{"formula": "full-Heusler Co2TiSn", "measured": "saturation moment per atom 0.5 μB (low temperature compared to Tc, SQUID magnetometry)", "xc": "revPBE", "total magnetic moment per atom [Bohr magnetons per atom]": 0.50}
{"formula": "hcp Co", "measured": "longitudinal speed of sound 5.88 km/s (293 K), transverse speed of sound 3.04 km/s (polycrystal), Debye temperature 443 K (calorimetric, low-temperature limit)", "xc": "vdW-DF3-opt2", "longitudinal sound speed c_l [km s⁻¹]": 6.44, "shear wave velocity [km s⁻¹]": 3.51, "Debye characteristic temperature [K]": 529}
{"formula": "yttrium gallium garnet (Y3Ga5O12)", "case": "on the r2SCAN structure", "measured": "optical gap 5.5 eV (295 K, absorption onset)", "xc": "HSE06 with spin-orbit coupling", "theoretical smallest direct band-gap energy E_g,dir [eV]": 5.34}
{"formula": "graphite (C)", "sg": "P6_3/mmc", "measured": "a = 2.456, c = 6.706 Å (graphite)", "xc": "r²SCAN0", "lattice parameter a [Å]": 2.443, "lattice parameter c [Å]": 7.118}
{"formula": "BaTi5O11", "sg": "P21/c", "xc": "PBE+D3", "optical dielectric constant": 5.92}
{"formula": "K3B6O10Cl", "sg": "R3m", "xc": "DFT (PBE)", "formation energy per atom [eV per atom]": -2.38}
{"formula": "cubic RuSe2", "measured": "a = 5.92 Å (C2 (pyrite type))", "xc": "vdW-DF-cx", "lattice parameter a [Å]": 5.946}
{"formula": "Zr2Co", "sg": "I4/mcm", "measured": "a = 6.366, c = 5.477 Å (tetragonal, X-ray diffraction)", "xc": "r2SCAN meta-GGA", "lattice parameter a [Å]": 6.317, "lattice parameter c [Å]": 5.598}
{"formula": "L12 LaPd3", "sg": "Pm-3m", "measured": "a = 4.228 Å (diffraction)", "xc": "AM05", "lattice parameter a [Å]": 4.147}
{"formula": "CdCl2-type FeCl2", "measured": "saturation moment per atom 1.467 μB (single crystal, in a saturating field, 4.2 K, saturation magnetisation above the metamagnetic transition)", "xc": "HSE06+D3", "remark": "D3 may have made this false; in its own antiferromagnetic order", "total magnetic moment per atom [Bohr magnetons per atom]": 0.00}
{"formula": "Bi2Fe4O9", "sg": "Pbam", "xc": "rVV10", "formation energy per atom [eV per atom]": -1.39}
{"formula": "HgF2", "sg": "Fm-3m", "xc": "PBE0", "theoretical smallest direct band-gap energy E_g,dir [eV]": 3.63}
{"formula": "Ta4AlC3 MAX phase", "xc": "r²SCANh", "C33 [GPa]": 398, "C44 [GPa]": 189, "C66 [GPa]": 154}
{"formula": "ottemannite Sn2S3", "sg": "Pnma", "measured": "a = 8.878, b = 3.751, c = 14.02 Å (diffraction, on the paper's own axes)", "xc": "revPBE+D3", "lattice parameter a [Å]": 8.589, "unit-cell parameter b [Å]": 3.774, "lattice parameter c [Å]": 13.704}
{"formula": "α-NaFeO2-type KBiSe2", "measured": "KBiSe2 (alloy, Fm-3m): band gap 0.84 eV (diffuse reflectance)", "xc": "HSE06, corrected for spin-orbit coupling", "theoretical smallest direct band-gap energy E_g,dir [eV]": 1.51}
{"formula": "PtTe", "sg": "R-3m", "xc": "revTPSS", "longitudinal sound speed c_l [km s⁻¹]": 2.88, "shear wave velocity [km s⁻¹]": 1.48, "Debye characteristic temperature [K]": 169}
{"formula": "V2CAs", "sg": "P63/mmc", "xc": "HSE06+D3", "V/N [Å³/atom]": 11.0}
{"formula": "Sb2O3", "sg": "Fd-3m", "measured": "formation enthalpy -1.475 eV/atom (cubic, 298 K)", "xc": "MACE-MPA-0 (a learned potential that was trained on PBE), at its own relaxed structure and not DFT's", "formation energy per atom [eV per atom]": -1.28}
{"formula": "GaMo4S8", "sg": "F-43m", "xc": "HSEsol", "m_spin(Mo) [μB]": 0.17}
{"formula": "SnGeS3", "sg": "P2_1/c", "measured": "volume 24.47 Å³/atom (diffraction)", "xc": "optB86b-vdW", "V/N [Å³/atom]": 24.3}
{"formula": "KYbSiS4", "sg": "P2_1", "xc": "DFT (PBEsol)", "total magnetic moment per atom [Bohr magnetons per atom]": 0.12}
{"formula": "(NH4)6Sb4(SO4)3F12", "sg": "P3", "xc": "HSEsol", "theoretical smallest direct band-gap energy E_g,dir [eV]": 5.47}
{"formula": "beta-BeI2", "measured": "volume 33.01 Å³/atom (diffraction)", "xc": "vdW-DF2", "V/N [Å³/atom]": 36.1}
{"formula": "triclinic TlSbS2", "measured": "a = 6.123, b = 6.293, c = 11.838 Å (on the paper's own axes)", "xc": "r²SCAN+rVV10", "lattice parameter a [Å]": 6.148, "unit-cell parameter b [Å]": 6.319, "lattice parameter c [Å]": 11.780, "α [degrees]": 101.37, "angle between the a and c axes [degrees]": 97.60, "lattice angle γ [degrees]": 104.03}